Calculated properties

- Cs$_{2}$Mg$_{2}$SbBi (P4mm): HSE06@PBE calculated E$_{g}$ (direct) 1.306 eV
- marcasite FeS$_{2}$ (Pnnm): DFT-r2SCAN calculated E$_{g}$ (direct) 1.686 eV
- B$_{4}$N$_{3}$P (Pmm2): DFT-HSE06 calculated E$_{g}$ (direct) 2.214 eV
- ordered PbHf$_{0.5}$Ti$_{0.5}$O$_{3}$ (P4mm): B3LYP calculated E$_{g}$ (direct) 4.489 eV
- GaB$_{5}$N$_{4}$P$_{2}$ (Amm2), at 4.5 GPa: PBE+D3(BJ) calculated E$_{g}$ (direct) 0.584 eV
- rutile GeO2 (P42/mnm): GW (G₀W₀@PBE) calculated E$_{g}$ (direct) 3.629 eV; vs observed: band gap 4.68 eV (rutile, 10 K, optical absorption)
- In6TeSSe4, sheet, +3.2% uniaxial strain in its plane, at right angles to a shortest lattice vector: DFT-PBE calculated E$_{g}$ (direct) 1.252 eV
- LaLuAl2O6 (R32), +1.2% biaxial strain in the (0001) plane: HSE06@PBE (remark: doubtful: the result may have an error that comes from the set-up or the analysis) calculated E$_{g}$ (direct) 7.112 eV
- AlGaSb2 (P-4m2): PBE+D4 calculated E$_{g}$ (direct) 0.581 eV
- ordered ZrNCl$_{0.5}$Br$_{0.5}$ (Pmm2), +0.8% biaxial strain in the (001) plane: HSE06@PBE calculated E$_{g}$ (direct) 3.041 eV
- rock-salt LiBr (Fm$\bar{3}$m), +1.8% shear strain between [001] and [110]: GW (G₀W₀@PBE) calculated E$_{g}$ (direct) 7.071 eV; vs observed: unstrained LiBr (NaCl structure, Fm-3m): band gap 7.95 eV
- AlB$_{2}$N$_{3}$ (Fmm2), at 2 GPa: DFT (LDA) calculated E$_{g}$ (direct) 3.359 eV